DFT results

DFT (r2SCAN) predicts that Co$_{2}$GeTi (space group Fm$\bar{3}$m) has a cell parameter a of 5.803 Å, a volumetric mass density of 8.101 g/cm³ and a nearest-neighbor distance averaged over all atoms of 2.513 Å. Experimentally, it has a = 5.807 Å.
DFT-PBEsol gives CoOF (space group P41212) (spins parallel) an average volume per atom of 9 Å3/atom.
HSE06@PBE predicts that NaLiSn4Cl10 (space group I422) (at 4 GPa) has a calculated smallest direct gap of 3.546 eV.
PET-OMat-S+D3(BJ) (machine-learned potential) gives C$_{2}$H$_{16}$B$_{9}$N (space group P2$_{1}$) a formation energy from the elements of -0.1 eV/atom.
rVV10 gives C$_{16}$H$_{11}$N$_{3}$ (space group P$\bar{1}$) (under an applied pressure of 3 GPa) an orientationally averaged effective hole mass (harmonic average) of 1.536 mₑ.
DFT (r2SCAN) predicts that As$_{3}$H$_{4}$MnNS$_{6}$ (space group R3) has a formation energy from the elements of -0.4 eV/atom.
hybrid DFT (HSE06) predicts that Ta2MnPt9 (space group P4/mmm) has a formation energy from the elements of -0.8 eV/atom.
PBEsol+DMFT gives V3FeAl2C2 (space group P3m1) a max. long-lived d moment (PM state) of 0.959 Bohr magnetons, a highest instantaneous on-site magnetic moment of the d electrons of 1.917 Bohr magnetons and a quasi-particle mass in units of the bare band mass of 1.860.
r2SCAN+D3(BJ) predicts that C6H10O3 (space group P32) (at 2 GPa) has a calculated E$_{gap}$ of 4.9 eV.
hybrid DFT (HSE06) predicts that Ni$_{7}$W (space group P$\bar{6}$m2) has an average volume per atom of 11 Å3/atom.
r2SCAN+D3(BJ) predicts that ordered Al$_{0.25}$In$_{0.75}$Br$_{3}$ (space group C2) (ε$_{biax}$ = +1.6% in the (100) plane) has a strain energy E$_{s}$ of 2.476 meV/atom and a mean biaxial stress (tension positive) of 0.859 GPa.
r2SCAN+D3(BJ) gives AgNCO (space group Cmcm) (at 8 GPa) an average volume per atom of 12 Å3/atom.
DFT (r2SCAN) predicts that Hg6S2SeTe3 (space group P3m1) (remark: doubtful) has a formation energy from the elements of -0.2 eV/atom.
DFT (LDA) gives Cl$_{6}$CsNiRh (space group P$\bar{3}$1m) (+4.5% shear deformation between [11$\bar{2}$0] and [1$\bar{1}$00]) a largest local spin magnetic moment μ$_{spin}$ of 1.170 Bohr magnetons.
hybrid DFT (HSE06) gives CO$_{2}$ (carbon dioxide) (space group P4$_{2}$/mnm) a calculated E$_{gap}$ of 8.4 eV.
DFT (r2SCAN) gives ordered In$_{0.75}$Ga$_{0.25}$TaO$_{4}$ (space group C2) (using the In$_{3}$GaV$_{4}$O$_{16}$ cell parameters) an orientationally averaged effective hole mass (harmonic average) of 2.378 mₑ.